Computed values

HSE predicts that IrMgSc2 [P4/mmm] has an electronic DOS in a window of about ±0.2 eV centered on the Fermi energy of 0.366 states/eV per atom. HSE gives Co3Ni2Pd [P-6m2] (-1.5% biaxial strain in the (11-20) plane, other dimensions held) (remark: doubtful: the run may have ended in a false, metastable or unconverged electronic or spin state) a net spin moment of 1.32 μ_B/atom. r²SCAN predicts that ordered Mg0.2Hg0.8Te [R3m] has a ΔHf of -0.37 eV atom⁻¹. PBEsol+DMFT predicts that Al2Co2GaIr [I4/mmm] has a largest local d moment surviving at long times in the paramagnet of 0.220 Bohr magnetons, a maximum instantaneous local moment of a d shell of 1.337 Bohr magnetons and a quasiparticle mass renormalisation of 1.468. GGA-PBEsol predicts that TaV [P4/nmm] (2 + 2 superlattice) has an electronic DOS in a window of about ±0.4 eV centered on the Fermi energy of 1.437 states/eV per atom, a ħω_p (directional average) of 7.307 eV, an intraband plasma frequency ωp (E ∥ ab) of 7.405 eV, an ωp ∥ c of 7.107 eV, a product of resistivity and electron mean free path, averaged over directions of 4.421 10⁻¹⁶ Ω m² and a ρ0λ within the basal plane of 4.284 10⁻¹⁶ Ω m². DFT-LDA gives Al2Pd [Fm-3m] an electronic DOS in a window of about ±0.4 eV centered on the Fermi energy of 0.400 states/eV per atom. AM05 gives Fe7Pd [R-3m] an electronic DOS in a window of about ±0.2 eV centered on the Fermi energy of 0.778 states/eV per atom, a spin polarisation of the electronic states near the Fermi level of -50.49 % and a maximum site-projected spin moment of 2.780 Bohr magnetons. r²SCAN gives ZnV2O6 [Amm2] a conduction-band effective mass of 1.77 m_0. r2SCAN+rVV10 predicts that Ca2Ga2S5 [P-3m1] has a calculated band gap of 1.12 eV. rVV10 gives Ca3Cl3S2SeTl3 [Cm] (-1% uniaxial strain along [100]) (remark: without LO-TO splitting) an ω_max(Γ) of 245 cm⁻¹. PET-OMat-S (machine-learned potential) gives Cu2LaNi3 [P6/mmm] (-2.4% biaxial strain in the (0001) plane) a frequency of the lowest Γ-point optical mode (negative values denote imaginary frequencies) of 46.33 cm⁻¹. r²SCAN gives LaMo5 [P4/mmm] a V/N of 18.1 Å³/atom. r²SCAN predicts that Br2Li5N [Immm] (at 12 GPa) (remark: without LO-TO splitting) has an ω_max(Γ) of 830 cm⁻¹. MACE-MPA-0 (machine-learned potential) gives Ti2TaNbC4 [Pmm2] a V/N of 10.7 Å³/atom. HSE06+D3(BJ) predicts that S2Se4Ti2Zr [P3m1] has a VRH shear modulus G of 35.34 GPa, a VRH-averaged elastic modulus E of 84.56 GPa, an elastic modulus C11 of 138.1 GPa, an elastic modulus C12 of 27.15 GPa, an elastic modulus C13 of 13.43 GPa and an elastic modulus C33 of 64.75 GPa. GGA-PBEsol gives AlMgRh2 [Fm-3m] an elastic modulus C44 of 100.5 GPa, a VRH Poisson's ratio of 0.263, an isotropic aggregate VP of 6.227 km s⁻¹, a polycrystalline shear wave velocity of 3.531 km s⁻¹ and a Debye temperature from elastic constants of 488.5 K. PET-OMat-S (machine-learned potential) predicts that CrMn2Sn [F-43m] has a compression modulus of 76 GPa. DFT-LDA predicts that Ca2N2S [C2/c] (+1.6% uniaxial strain along [010], other dimensions held) has an electronic DOS in a window of about ±0.2 eV centered on the Fermi energy of 0.523 states/eV per atom. HSE gives Hg5MgSSe5 [Cm] a calculated Eg^dir of 0.712 eV. r²SCAN gives CVW [P31m] (on the lattice of TiWC) a room-temperature resistivity of 52.7 μΩ-cm. r2SCAN+D3(BJ) gives FeS [P4/nmm] (+1% uniaxial strain along [100]) an electronic DOS in a window of about ±0.2 eV centered on the Fermi energy of 0.447 states/eV per atom, a ⟨vF⟩ of 3.563 10⁵ m/s, a ΔE vs. the undeformed cell of 0.353 meV per atom and a σ_uniaxial (tensile > 0) of 0.840 GPa. r²SCAN predicts that TlInSe2 [R3m] has a V/N of 27.3 Å³/atom. Experimentally, TlInSe2 (I4/mcm) has a volume of 27.90 Å³/atom (diffraction). PET-OMAD-S (machine-learned potential) predicts that AsHgI3Zn2 [Pm] has a frequency of the lowest Γ-point optical mode (negative values denote imaginary frequencies) of 24.33 cm⁻¹. r²SCAN predicts that ordered TaTe1.25Se0.75 [Cm] has a calculated band gap of 0.00 eV.